First-principles data

GFN1-xTB (tight binding) predicts that CuPt-ordered GaAlAs2 (under uniaxial strain of -3% in the [1-100] direction) (remark: without LO-TO splitting) has a maximum zone-center phonon frequency (no LO-TO splitting) of 335 cm^-1. GGA-PBEsol gives wurtzite cadmium telluride in P63mc, hexagonal (+0.8% biaxial strain parallel to (0001)) (remark: without LO-TO splitting) a maximum zone-center phonon frequency (no LO-TO splitting) of 144 cm^-1. Measurements on unstrained CdTe (F-43m) find a highest zone-centre phonon of 141 cm⁻¹ (Raman scattering).